Computed values

In6CP2 (P-1) by HSE06 hybrid DFT -> theoretical band gap 0.00 eV
CdPbS2 (C2/m) by DFT (PBEsol) -> theoretical band gap 0.53 eV
Mg2Zn3S3Te2 (R3m), (11-20) surface, 8.2 Å film by HSEsol -> theoretical band gap 2.96 eV
Y3InS (Cmcm) by HISS -> theoretical band gap 0.00 eV
MgTiTa (P4/nmm) by HSEsol -> theoretical band gap 0.00 eV
NbMoCr2C2 (P4mm) by HISS -> theoretical band gap 0.00 eV
Y2CuTe, film, in (010) orientation,, about 11 Å thick (on the ordered crystal's own axes), with Se for the outermost Te by GAM -> theoretical band gap 0.00 eV
VZn3Ga3 (R-3m) by DFT (PBEsol) -> theoretical band gap 0.00 eV
PtB (I4/mmm), (100) surface, 9.5 Å film by HISS+SOC -> theoretical band gap 0.00 eV
HfAuIn (Cmcm), (001) surface, 6.8 Å film by DFT (PBEsol) -> theoretical band gap 0.00 eV
Nb2VC2 (C2/m), (001) surface, 11.0 Å film by HSE06 hybrid DFT -> theoretical band gap 0.00 eV
LaFeIrSi2 (I-4m2), (100) surface, 10.2 Å film by HSE06 hybrid DFT -> theoretical band gap 0.00 eV
BaLa2Se3 (P-3m1), (10-10) surface, 11.3 Å film by HSE06 hybrid DFT -> theoretical band gap 0.00 eV
Si6CSn4Ge (P1) by r2SCAN meta-GGA (remark: doubtful: the gap is so narrow that the bands may be crossed or inverted) -> theoretical band gap 0.05 eV
NiAs-type ScTe (P63/mmc), (11-20) surface, 10.1 Å film by HSE06 hybrid DFT -> theoretical band gap 0.00 eV
CoAg3Cu2 (C2/m), (100) surface, 16.4 Å film by r2SCAN meta-GGA -> theoretical band gap 0.00 eV
TaNb3Se3S3 (Pm) by r2SCAN meta-GGA -> theoretical band gap 0.00 eV
Tl2CO3 (C2/m), (001) surface, 6.4 Å film by HSE06 hybrid DFT -> theoretical band gap 4.17 eV
SmScGe (I4/mmm) by DFT (PBEsol) -> theoretical band gap 0.00 eV
CaRhAsF (P4/nmm) by HSE06 hybrid DFT -> theoretical band gap 0.00 eV
SrCuBi (P6_3/mmc) by HSE12 -> theoretical band gap 0.48 eV
Sn3Bi6SbAs2 (C2/m) by optPBE-vdW -> theoretical band gap 0.00 eV
inverse Heusler Mn2CoGa (F-43m), (110) surface, 6.0 Å film by HSE06 hybrid DFT -> theoretical band gap 0.00 eV; vs lab value: bulk Mn2CoGa (F-43m): band gap 0 eV (metallic, no gap)
Pd4Bi3 (I4/mmm), (101) surface, 3.5 Å film by DFT (PBEsol) -> theoretical band gap 0.00 eV